Calculated properties

At the PBE0 level, FeSb2O4 in P42/mbc shows a maximum phonon frequency at Γ with the non-analytical term correction of 750 1/cm.

At the r2SCAN meta-GGA level, AlCTi2 MAX phase shows a c lattice constant of 13.707 Å. Experimentally, it has a = 3.04, c = 13.6 Å (MAX phase).

At the r2SCAN+D3 level, EuKS4Si in P21 shows a V/N of 24.9 Å³/atom. In the lab, it shows a volume of 24.64 Å³/atom (170 K, diffraction).

At the G0W0 from r2SCAN level, zinc-blende gallium arsenide in F-43m (at the r²SCAN equilibrium geometry) shows a calculated bandgap of 1.45 eV. In the lab, GaAs (F-43m) shows a band gap of 1.42 eV (cubic, direct).

According to HSE06 hybrid DFT, gamma-copper(I) iodide has a high-frequency dielectric constant of 4.93. In experiments on CuI (F-43m), the electronic permittivity is 4.84.

According to r2SCAN-L, NaSb in P21/c has a V/N of 29.0 Å³/atom. As measured, it has a volume of 29.80 Å³/atom (diffraction).

At the optB86b-vdW level, Na2IrO3 in C2/m shows a lattice parameter a of 5.491 Å, a cell length b of 9.476 Å, a c lattice constant of 5.566 Å and a unit cell parameter beta of 109.53 °. Measurements on Na2IrO3 (C2/m) find a = 5.427, b = 9.395, c = 5.614 Å (monoclinic honeycomb, single crystal, x-ray diffraction, on the paper's own axes).

According to HSE06 hybrid DFT, rock-salt YbS in Fm-3m has a V/N of 23.2 Å³/atom. Experiment gives it a volume of 22.87 Å³/atom (diffraction).

According to HSE06+D3, AgTaO3 (silver tantalate) in R3c has a V/N of 11.9 Å³/atom. In experiments on AgTaO3 (R3c), the volume is 12.10 Å³/atom (diffraction).

At the DFT (PBE) level, spinel cadmium indium sulfide shows a ΔH_f of -0.61 eV per atom.

At the vdW-DF-cx level, inverse spinel iron(II,III) oxide shows a V/N of 10.2 Å³/atom. Measurements on it find a volume of 10.51 Å³/atom (14 K, diffraction).

According to revPBE, CsCl-type cesium iodide (remark: without LO-TO splitting) has a highest optical phonon frequency at Γ of 33 1/cm. In experiments on it, the highest zone-centre phonon is 63.71 cm⁻¹ (measured phonon dispersion).

According to G0W0 from PBE, Cs3Sb2Br9 (cesium antimony bromide) in P-3m1 (geometry: r2SCAN-rVV10) has a calculated bandgap of 3.05 eV. In the lab, it shows an optical gap of 2.31 eV (layered vacancy-ordered perovskite, powder, UV-vis reflectance).

At the DFT-LDA level, 1T-platinum disulfide in P-3m1 shows a ΔH_f of -0.47 eV per atom. In experiments on it, the formation enthalpy is -108.8 kJ/mol.

According to HSE06 with spin-orbit coupling, Pb2O3 (lead sesquioxide) in P21/c (at the r²SCAN equilibrium geometry) has a calculated direct band gap of 2.14 eV.

At the DFT-LDA level, ZnMoO4 in P-1 shows a high-frequency dielectric constant of 3.94.

According to rVV10, alpha-alane (aluminum hydride) has a lattice parameter a of 4.497 Å and a c lattice constant of 11.832 Å. Measurements on it find a = 4.449, c = 11.804 Å (powder).

At the BLYP level, A15 Mo3Si in Pm-3n shows a compression modulus of 221 GPa.

According to HSE06, corrected for spin-orbit coupling, Tl2Ba2CaCu2O8 (Tl-2212) in I4/mmm has a calculated bandgap of 1.33 eV.

According to HSE06+D3, B1 niobium carbide has a T_D of 830 K. In experiments on NbC (Fm-3m), the Debye temperature is 761 K (calorimetric, per gram-atom basis, average or preferred value, low-temperature heat capacity).

According to HSE06 hybrid DFT, Bi2ZnB2O7 (bismuth zinc oxyborate) in Pba2 (remark: of the electrons alone, at long wavelengths) has an optical index n of 2.00 and an optical anisotropy Δn of 0.0680.

At the OFR2 level, AgAsSe2 in R-3m shows a lattice parameter a of 3.868 Å and a c lattice constant of 19.255 Å. Experimentally, AgAsSe2 (R-3m) has a = 3.915, c = 20.376 Å (diffraction).

According to BEEF-vdW, manganese germanium diphosphide chalcopyrite has a spin moment per Mn atom of 3.71 μ_B.

At the vdW-DF-cx level, rock-salt sodium bromide (remark: without LO-TO splitting) shows a highest optical phonon frequency at Γ of 140 1/cm. Measurements on NaBr (Fm-3m) find a highest zone-centre phonon of 135 cm⁻¹ (film, far-infrared transmission).

According to r2SCAN meta-GGA, NaInSe2 in R-3m has a V/N of 24.1 Å³/atom. When NaInSe2 (R-3m) is measured, the volume is 23.79 Å³/atom (diffraction).

According to r2SCAN-L, SSeZr in P3m1 has a lattice parameter a of 3.742 Å and a c lattice constant of 6.234 Å.

At the r2SCAN0 level, half-Heusler MnNiSb in F-43m shows a magnetic moment of 1.39 μB/atom. When it is measured, the saturation moment per atom is 1.34 μB (polycrystal, 5 K, SQUID magnetometry).

At the G0W0 and the Bethe-Salpeter equation, for the lowest exciton, which may be dark or indirect level, B1 rubidium chloride (geometry: r2SCAN-rVV10) shows a calculated optical bandgap of 7.24 eV. When it is measured, the band gap is 8.5 eV (NaCl structure).

According to r2SCAN+rVV10, MnSiO3 in P21/c has a second-order elastic constant C33 of 129 GPa, a second-order elastic constant C44 of 55.5 GPa and a second-order elastic constant C66 of 54.6 GPa.

At the HSE06 hybrid DFT level, NdAlO3 (neodymium aluminate) in R-3c (remark: of the electrons alone, at long wavelengths) shows an optical index n of 2.02 and an optical anisotropy Δn of 0.0272.

At the r2SCAN+rVV10 level, cubic Laves phase Fe2Y shows a magnetic moment of 1.23 μB/atom. As measured, Fe2Y (Fd-3m) has a saturation moment per atom of 0.9667 μB (4.2 K, saturation magnetization).

At the B3LYP level, CdCsInTe3 in C2/c shows a lattice parameter a of 13.019 Å, a cell length b of 13.019 Å, a c lattice constant of 25.185 Å and a unit cell parameter beta of 97.43 °.